[DFT (PBEsol)] ScAlO₃ (scandium orthoaluminate) (space group R32), +1.5% (112̄0) biaxial strain: a-axis length = 5.107 Å, c = 13.77 Å, ρ_calc = 3.894 g cm⁻³, mean nearest-neighbour (NN) spacing = 1.959 Å, shortest O–neighbor distance in the first coordination shell = 1.904 Å, maximum distance from O to its first-shell neighbors = 2.026 Å [lab value: unstrained ScAlO3 (perovskite, Pnma): density 4.28 g/cm³]
[DFT (PBE)] NbWGeSi₃ (space group Cm), at 8 GPa: electronic DOS in a window of about ±0.2 eV centered on the Fermi energy = 0.257 states/eV per atom
[DFT (PBEsol)] Zr₄CP₄ (space group I4/mmm): ρ_calc = 3.920 g cm⁻³, mean nearest-neighbour (NN) spacing = 2.438 Å, a-axis length = 4.586 Å, c = 20.18 Å, mean first-shell distance ⟨R⟩ for the P site = 2.614 Å
[DFT (PBEsol)] SnGeSi₂O₈ (space group Imm2), -1.2% (100) biaxial strain: maximum distance from Ge to its first-shell neighbors = 1.913 Å, lattice strain Δd/d_0 of the (100) planes = 0.501 %
[PBE0] Hg5S4Se (space group I-4m2): theoretical minimum direct energy gap = 0.508 eV
[DFT (PBEsol)] monoclinic Ga2S3 (space group Cc): a-axis length = 11.10 Å, b lattice parameter = 6.380 Å, c = 6.999 Å, ρ_calc = 3.687 g cm⁻³, mean nearest-neighbour (NN) spacing = 2.248 Å, ∠(a, c) of the conventional cell = 121.0 deg [lab value: a = 11.121, b = 6.409, c = 7.012 Å (powder, synchrotron X-ray diffraction, on the paper's own axes), density 3.7 g/cm³ (monoclinic, 298 K)]
[WC] Pb₃S₂Se (space group I4/mmm), (001)-plane biaxial strain: +2.4%, cell clamped out of plane: theoretical VBM–CBM gap = 0.46 eV
[DFT (PBEsol)] NbW₂Mo₂ (space group Fmm2), +1.5% (001) biaxial strain: electronic DOS in a window of about ±0.2 eV centered on the Fermi energy = 0.485 states/eV per atom, E_strain = 9.156 meV/atom, mean in-plane stress (negative in compression) = 6.279 GPa
[MACE-MPA-0 (machine-learned potential)] Nb₃Te₄ (space group P6₃/m): volume per atom = 26.4 Å3/atom [lab value: volume 25.69 Å³/atom (diffraction)]
[rev-vdW-DF2] SrBaTi₂O₆ (space group P4/mmm): theoretical minimum direct energy gap = 2.050 eV [lab value: SrBaTi2O6 (alloy, Pm-3m): smallest direct gap 3.96 eV (film, optical transmittance)]
[DFT (PBEsol)] TiO₂ (titanium(IV) oxide) (space group P6₂22): mean clamped-ion dielectric constant = 3.663 [lab value: TiO2 (rutile, P42/mnm): electronic permittivity 7]
[PBE+D3(BJ)] Sb (space group Im-3m): volume per atom = 25.9 Å3/atom [lab value: Sb (R-3m): volume 30.14 Å³/atom (diffraction)]
[PET-OMat-S (machine-learned potential)] BaMnSTe (space group Pmm2) (remark: without LO-TO splitting): highest optical phonon frequency at Γ = 328 cm-1
[DFT (PBE)] Mo₂SSe₃ (space group P3̄m1), P3̄m1 ordering, 5% unlike pairs: theoretical VBM–CBM gap = 0.40 eV
[DFT (PBE)] Sn₅S₃Se₂ (space group Imm2): ρ_calc = 5.329 g cm⁻³, mean nearest-neighbour (NN) spacing = 2.822 Å, a-axis length = 4.197 Å, b lattice parameter = 20.98 Å, c = 5.997 Å, mean distance d_avg of the 6 nearest atoms from the Sn site = 2.982 Å
[AM05] Co₂NiFe (space group I4/mmm): net spin moment = 1.57 μ_B/atom